1. Be3As2 (P63/mmc): r2SCAN+rVV10 total magnetic moment per atom 0.0 μB/atom
2. Rb2NaBiF6 (Fm-3m): r2SCAN+rVV10 cell volume per atom 18 Å³ per atom; vs measured: volume 18.24 Å³/atom (diffraction)
3. Pt3Co2O8 (No. 166): r2SCAN+U ρ 9.10 g/cc, formation energy ΔE_cp relative to the most competing phases 132 meV per atom
4. Pd2MnNaO6 (No. 5): r2SCAN+U cell volume per atom 13 Å³ per atom
5. Be3Os2Fe (No. 194): PBE E_form -0.2 eV/atom
6. B3O4F (No. 36), spin polarization neglected: r2SCAN+rVV10 E_form -2.6 eV/atom
7. Zr2N2S (P-3m1): HSE06 total magnetic moment per atom 0.0 μB/atom
8. Co3O4 (Fd-3m): r2SCAN+rVV10 maximum local moment m_max 2.33 μB, magnetization 0.00 T, energy advantage of parallel spin alignment over the best alternative arrangement -22 meV per magnetic atom; vs measured: ordered moment 3.26 μB (spinel, for Co, 4.2 K, Co2+ on tetrahedral A sites)
9. GaMnLiF7 (No. 9): r2SCAN+U cell volume per atom 11 Å³ per atom
10. Fe2TiVO6 (P1): r2SCAN+U total magnetic moment per atom 0.0 μB/atom
11. CsSrH3 (Pm-3m): r2SCAN cell volume per atom 23 Å³ per atom
12. NiMnLiSi (No. 216): r2SCAN energy advantage of parallel spin alignment over the best alternative arrangement 245 meV per magnetic atom
13. CaBaSbF (No. 14), spin polarization neglected: r2SCAN+rVV10 E_form -2.4 eV/atom
14. CdNaKTe2 (No. 156): r2SCAN E_form -1.0 eV/atom
15. Mn5PtSn2 (P4/mmm): r2SCAN total magnetic moment per atom 0.0 μB/atom
16. OsCrBa2O6 (No. 164): r2SCAN+U ρ 7.71 g/cc, formation energy ΔE_cp relative to the most competing phases -42 meV per atom